| crystal | symmetry | system | functional | remark | calculated smallest direct gap [eV] | measured |
|---|---|---|---|---|---|---|
| ordered Hf$_{0.5}$Zr$_{0.5}$S$_2$ | - | sheet, in-plane ε$_{xx}$ = ε$_{yy}$ = +3% | PW91 | - | 1.496 | - |
| CdHgS2 | R3m | +0.5% uniaxial strain along [11-20] | WC | - | 0.318 | - |
| trigonal Bi$_5$SbSe$_2$Te$_7$ | No. 156 | under biaxial strain of -0.5% in the (0001) plane | rVV10 | doubtful: the gap is so narrow that the bands may be crossed or inverted | 0.090 | - |
| monoclinic SnPb$_3$Se$_2$Te$_2$ | No. 6 | - | PBE0@PBE | doubtful: the step to a band edge, which was taken from another method's bands, may not hold here | 1.277 | - |
| rhombohedral ordered Mg$_{0.5}$Cd$_{0.5}$Te | No. 160 | under biaxial strain of -1% in the (0001) plane | PBEsol | - | 1.293 | - |
| AgAlS2 | P3m1 | -1% uniaxial strain along [1-100] | GW (G₀W₀@PBE) | - | 2.890 | unstrained AgAlS2 (I-42d): band gap 3.13 eV (single crystal, room-temperature gap) |
| wurtzite silicon carbide | - | under biaxial strain of +1.5% in the (0001) plane | r²SCAN | - | 4.275 | unstrained SiC (cubic, F-43m): smallest direct gap 6.0 eV (300 K) |
| tetragonal calcium peroxide | No. 139 | - | HSE06 | - | 5.082 | - |
| orthorhombic ordered BaZr$_{0.5}$Ti$_{0.5}$O$_3$ | No. 38 | - | r2SCAN+rVV10 | - | 3.539 | - |
| Zn2SSe | P3m1 | +2% uniaxial strain along [11-20] | PBE | - | 1.315 | - |
| tetragonal CaAlGaSe$_4$ | No. 82 | - | r²SCAN | - | 3.053 | - |
| SnBiSbTe$_4$ | - | sheet | HSE03 | - | 0.983 | - |
| monoclinic SnSi$_3$CGe$_3$ | No. 8 | under biaxial strain of +1.5% in the (001) plane | B3PW91 | - | 1.068 | - |
| wurtzite beryllium telluride | - | - | HSE06@PBE | - | 3.558 | BeTe (F-43m): smallest direct gap 4.1 eV (298 K) |
| orthorhombic Pb$_3$SnTi$_2$O$_9$ | No. 25 | under biaxial strain of +3.6% in the (010) plane | r2SCAN0 | - | 4.301 | - |
| tetragonal Mg$_3$SeTe$_2$ | No. 119 | - | HSE06 | - | 3.038 | - |